Computed values

Calculations on PbB4O7 (Pmn21) with RPBE yield an a-axis lattice constant of 11.073 Å, a b lattice parameter of 4.544 Å and a c-axis lattice parameter of 4.334 Å. In the lab, it shows a = 10.86, b = 4.463, c = 4.251 Å (293 K, diffraction, on the paper's own axes).

With vdW-DF3-opt2, we obtain for cubic Laves phase Cr2Nb a magnetic moment of 0.00 μ_B/atom.

With r2SCAN+rVV10, harmonic, we obtain for tetragonal bismuthyl chloride a highest Γ-point phonon frequency including LO-TO splitting of 541 cm^-1.

With revPBE, we obtain for orthorhombic gadolinium orthoaluminate a Gd spin moment of 6.81 μ_B. As measured, it has an ordered moment of 6.1 μB (for Gd, below 0.83 of the Néel temperature, neutron diffraction).

With vdW-DF2, we obtain for Ba6SbB3S12 (P21/c) a formation energy from the elements of -1.60 eV per atom.

With MS2, we obtain for rhombohedral barium orthovanadate (R-3m) a cell volume per atom of 15.8 A^3/atom. When it is measured, the volume is 15.70 Å³/atom (diffraction).

With AM05, we obtain for rhombohedral cobalt(II) carbonate (R-3c) a magnetic moment of 0.60 μ_B/atom.

With rev-vdW-DF2, we obtain for C15 Fe2Gd a magnetic moment of 1.30 μ_B/atom. In the lab, Fe2Gd (Fd-3m) shows a saturation moment per atom of 1.309 μB (polycrystal, 5 K, SQUID magnetometry).

Calculations on brucite magnesium dihydroxide (P-3m1) with r²SCAN yield a highest Γ-point phonon frequency including LO-TO splitting of 3857 cm^-1.

Calculations on gamma-tungsten oxide (W18O49) with RPBE yield a magnetic moment of 0.00 μ_B/atom.

Calculations on monoclinic disodium trititanate (P2_1/m) with r2SCAN+D4 (remark: without LO-TO splitting) yield an ω_max(Γ) of 915 cm^-1.

With r2SCAN+D4, we obtain for CeN (Fm-3m) a Ce spin moment of 0.58 μ_B.

With revTPSS, we obtain for monoclinic Ba(IO3)2·H2O (C2/c) a cell volume per atom of 15.1 A^3/atom. Experimentally, it has a volume of 14.91 Å³/atom (diffraction).

Calculations on 6H-B NiBa3Sb2O9 with r2SCAN, corrected for spin-orbit coupling yield a computed VBM–CBM gap of 1.15 eV.

With B3LYP, we obtain for Magnéli phase V5O9 a computed minimum vertical gap between the valence and conduction bands of 1.85 eV. In experiments on it, the band gap is 0.2 eV.

With r2SCAN+D4, we obtain for rock-salt lead(II) telluride a compression modulus of 40 GPa. Experiment gives it a bulk modulus of 39.8 GPa.

With r2SCAN+D3, we obtain for rock-salt calcium monoselenide an ion-clamped dielectric constant of 5.12. Measurements on it find an electronic permittivity of 5.04 (rock-salt).

With LC-ωPBE, we obtain for monoclinic Rb2Zn3Se4O12 (P2_1/c) (using the r²SCAN-relaxed structure) a computed minimum vertical gap between the valence and conduction bands of 11.13 eV.

Calculations on monoclinic aluminum trichloride (C2/m) with LAK yield an a-axis lattice constant of 5.964 Å, a b lattice parameter of 10.321 Å, a c-axis lattice parameter of 6.148 Å and a lattice angle β of 108.34 degrees. In the lab, it shows a = 5.914, b = 10.234, c = 6.148 Å (diffraction structure refinement, on the paper's own axes).

With revPBE, we obtain for D024 HfPd3 (P63/mmc) a cell volume per atom of 16.5 A^3/atom. Measurements on it find a volume of 15.57 Å³/atom (diffraction).

With r2SCAN+rVV10, we obtain for tetragonal diplatinum silicide a formation energy from the elements of -0.75 eV per atom. Experimentally, Pt2Si (I4/mmm) has a formation enthalpy of -190 kJ/mol (298.15 K, calorimetry).

With optB88-vdW, we obtain for fcc Ir (Fm-3m) a longitudinal sound speed of 5.34 km/s, a shear-wave speed of 3.11 km/s and a T_Debye of 419 K. In experiments on it, the longitudinal speed of sound is 5.416 km/s (cubic, 0 K), the transverse speed of sound is 3042 m/s (polycrystal, 293 K) and the Debye temperature is 420 K (cubic).

With r2SCAN+D4, we obtain for marcasite-type FeSe2 (Pnnm) a longitudinal sound speed of 6.06 km/s, a shear-wave speed of 3.79 km/s and a T_Debye of 489 K. When it is measured, the Debye temperature is 366 K (calorimetric, low-temperature limit).

Calculations on hexagonal Bi3TeO9B (P6_3) with rVV10 yield a formation energy from the elements of -1.58 eV per atom.